{"formula": "ZrNiSi3", "sg": "Cmmm", "case": "P = 12 GPa", "xc": "DFT-LDA", "calculated energy band gap [eV]": 0.00}
{"formula": "RuW3Ni2Ag2Al8", "sg": "Fmmm", "xc": "r2SCAN meta-GGA", "formation energy per atom [eV atom⁻¹]": -0.16}
{"formula": "VO2", "sg": "Cmcm", "case": "ε_biax = +1.5% in the (001) plane", "xc": "r2SCAN meta-GGA", "cell volume per atom [A^3/atom]": 11.9, "measured": "unstrained VO2 (P21/c): volume 9.84 Å³/atom (diffraction)"}
{"formula": "C2N2S", "sg": "Pbca", "xc": "DFT-LDA", "electron effective mass m* [m0]": 1.63}
{"formula": "Sr2ZrO2S2", "sg": "I4/mmm", "xc": "HSE06 hybrid DFT", "lattice parameter a [Å]": 4.186, "c lattice constant [Å]": 15.42, "calculated density [g cm⁻³]": 4.457, "mean nearest-neighbor separation [Å]": 2.476}
{"formula": "SrIn", "sg": "R-3m", "case": "CuPt-type input structure", "xc": "MS1", "calculated energy band gap [eV]": 0.00}
{"formula": "TiNi5", "sg": "Cmmm", "case": "ε_biax = +1.5% in the (001) plane", "xc": "r2SCAN meta-GGA", "lattice parameter a [Å]": 3.583, "cell parameter along the b axis [Å]": 10.72, "c lattice constant [Å]": 3.496, "calculated density [g cm⁻³]": 8.439, "mean nearest-neighbor separation [Å]": 2.481, "minimum first-shell coordination distance d_min of Ti [Å]": 2.503}
{"formula": "NpPt2", "sg": "Fd-3m", "xc": "DFT (PBEsol)", "bulk modulus [GPa]": 200}
{"formula": "Ti2AlRuN4", "sg": "P-6m2", "xc": "DFT-LDA", "electronic density of states near the Fermi level (within about 0.2 eV) [states/eV per atom]": 0.333}
{"formula": "ZrSn2S6", "sg": "P-31m", "case": "P-31m-ordered, unlike-pair fraction 33%", "xc": "HSE06+D3", "energy relative to the P-31m ordering with 67% unlike pairs [meV/atom]": -40.30}
{"formula": "BaSr3Pt4Te4", "sg": "C2/m", "case": "[010] axis strained uniaxially by +1%", "xc": "r2SCAN meta-GGA", "lattice parameter a [Å]": 19.37, "cell parameter along the b axis [Å]": 4.668, "c lattice constant [Å]": 7.953, "calculated density [g cm⁻³]": 8.563, "mean nearest-neighbor separation [Å]": 2.911, "minimum first-shell coordination distance d_min of Ba [Å]": 3.465}
{"formula": "Rh2Pt5", "sg": "C2/m", "xc": "r2SCAN meta-GGA", "formation energy per atom [eV atom⁻¹]": -0.01}